Simulation summary

MACE-MPA-0 (machine-learned potential) gives CoIrNbRu [Pmmm, #47] a formation energy of -0.29 eV/atom.
HSE06@PBE gives ClFK2O4S2 [Pm, #6] (uniaxial ε_[100] = -3%, ε_⊥ = 0) a computed smallest direct gap of 2.599 eV.
HSE06 hybrid DFT gives an ultrathin sheet of GeHgSe2 (remark: doubtful: the step to a band edge, which was taken from another method's bands, may not hold here) an electron affinity of 5.37 eV.
DFT-LDA gives MnO2 [P42nm] a largest spin moment on one atom of 2.639 μB. Experimentally, MnO2 (rutile, P42/mnm) has an ordered moment of 2.34 μB (for Mn, neutron scattering).
r2SCAN meta-GGA predicts that L10 FePt has a density of states within about 0.2 eV of the Fermi level of 0.605 states/eV per atom, a mean Fermi velocity of 5.511 10⁵ m/s, a spin polarisation near the Fermi level of -54.77 % and a largest spin moment on one atom of 3.295 μB. When it is measured, the ordered moment is 2.8 μB (for Fe, by neutron diffraction, on a bulk sample).
DFT (PBEsol) gives CuO6Sr2Tl2 [Cmce, #64] (-1.6% uniaxial strain parallel to [010]) a volume of 14.3 Å³/atom.
DFT-LDA predicts that O3ScY [P3m1, #156] (remark: without LO-TO splitting) has a highest zone-center phonon of 571 cm-1.
PET-OMAD-S+D3(BJ) (machine-learned potential) predicts that Janus SnSSe [P3m1] has a volume of 22.3 Å³/atom.
DFT-LDA predicts that ordered W0.75Mo0.25Te2 [Pm, #6] (pressurized to 4 GPa) has a density of states within about 0.4 eV of the Fermi level of 0.320 states/eV per atom.
PBE0 predicts that ordered PbS0.5Se0.5 [R-3m, #166] has a computed smallest direct gap of 1.160 eV. Experimentally, PbS0.5Se0.5 (alloy, Fm-3m) has a band gap of 0.33 eV (300 K).
DFT (PBEsol) gives FeLa2MnO6 [R-3, #148] (+2% uniaxial strain parallel to [0001]) (remark: not the ground state) a mean transverse strain of -0.526 %.
DFT-LDA predicts that Ge2Si [Fm-3m, #225] (at the lattice parameters of Ni2Si) (remark: without LO-TO splitting) has a highest zone-center phonon of 496 cm-1.
DFT (PBEsol) gives MgC2 [I4/mmm] a computed smallest direct gap of 3.308 eV.
PET-OMat-S (machine-learned potential) gives rutile GeO2 [P4_2/mnm, #136] a volume of 9.8 Å³/atom. In the lab, it shows a volume of 9.23 Å³/atom (diffraction).
WC gives Cu2FeS4Sn [Fmm2, #42] a volume of 19.5 Å³/atom. When Cu2FeS4Sn (P-42m) is measured, the volume is 19.84 Å³/atom (diffraction).
DFT (PBEsol) gives In3PBi2 [P3m1] a bulk modulus of 42 GPa.